Computed values

At the PBEsol level, In3O6Ti in R3, No. 146 shows an elastic constant C13 of 106.7 GPa, an elastic constant C33 of 168.5 GPa, an elastic constant C44 of 52.36 GPa and a largest spin moment on one atom of 0.236 μB.
At the PBEsol level, C2MoNb in P4/mmm, No. 123 shows an elastic constant C13 of 144.8 GPa, an elastic constant C33 of 721.3 GPa, an elastic constant C44 of 162.5 GPa, a Poisson's ratio (Hill average) of 0.252, a longitudinal speed of sound in a polycrystal of 8.515 km/s and a transverse speed of sound in a polycrystal of 4.902 km/s.
At the PBE level, WN (tungsten mononitride) in P-6m2, No. 187 (using the TaN cell parameters) shows an elastic constant C13 of 197.3 GPa, an elastic constant C33 of 592.9 GPa and an elastic constant C44 of 74.59 GPa.
At the PBEsol level, MoAs (molybdenum monoarsenide) in I4_1md, No. 109 shows an elastic constant C13 of 152.1 GPa, an elastic constant C33 of 260.0 GPa and an elastic constant C44 of 83.53 GPa.
According to PBEsol, AlCuTi in I4mm, No. 107 (using the NiCuAl cell parameters) has an elastic constant C13 of 270.1 GPa, an elastic constant C33 of 342.8 GPa, an elastic constant C44 of 122.1 GPa, a Drude plasma energy (mean over directions) of 3.924 eV, a Drude plasma energy (in the basal plane) of 3.992 eV and a Drude plasma energy (along c) of 3.784 eV.
According to PBEsol, C2SiTi in P3m1, No. 156 has an elastic constant C13 of 135.9 GPa, an elastic constant C33 of 192.2 GPa and an elastic constant C44 of 70.88 GPa.
According to PBE, Al3As2Sb in P3m1, No. 156 has an elastic constant C13 of 29.94 GPa, an elastic constant C33 of 122.0 GPa and an elastic constant C44 of 30.93 GPa.
At the PBEsol level, 4H-Ag in P63/mmc shows an elastic constant C13 of 83.92 GPa, an elastic constant C33 of 192.9 GPa, an elastic constant C44 of 31.78 GPa, a Poisson's ratio (Hill average) of 0.367, a longitudinal speed of sound in a polycrystal of 3.898 km/s and a transverse speed of sound in a polycrystal of 1.786 km/s. In the lab, Ag (Fm-3m) shows a longitudinal speed of sound of 3640 m/s and a transverse speed of sound of 1.61 km/s (polycrystal, 295 K). In the lab, Ag (fcc, Fm-3m) shows a Poisson's ratio of 0.367.